compound, symmetry, system, theory, theoretical bandgap [eV], lab value
ordered TiNiGe0.5Si1.5, Pm, +3% (001) biaxial strain, PBE, 0.0, -
hexagonal CrSi2, -, -, GW (G0W0@PBE), 0.5, "band gap 0.35 eV (C40, thermal gap, resistivity and Hall effect)"
CaCu5-type LaCo5, -, +1.6% (11-20) biaxial strain, PBEsol, 0.0, -
ordered Al0.5In0.5N, P3m1, -, PBEsol, 0.6, "Al0.5In0.5N (alloy, wurtzite, P63mc): optical gap 2.56 eV (film, sputtered on sapphire, degenerate n-type 10^20-10^21 cm-3, Burstein-Moss shifted)"
Pt2AuSn, Fm-3m, using the Ni2AuSn cell parameters, PBE, 0.0, -
PbSnO3, P4mm, -, HSE06, 2.7, "PbSnO3 (Fd-3m): band gap 2.8 eV (powder, UV-vis diffuse reflectance)"
Al4SeS3, Pm, -, GW (G0W0@PBE), 2.8, -
Pt4GeSi3, Pm, "-1.5% uniaxial strain along [010], other dimensions held", WC, 0.0, -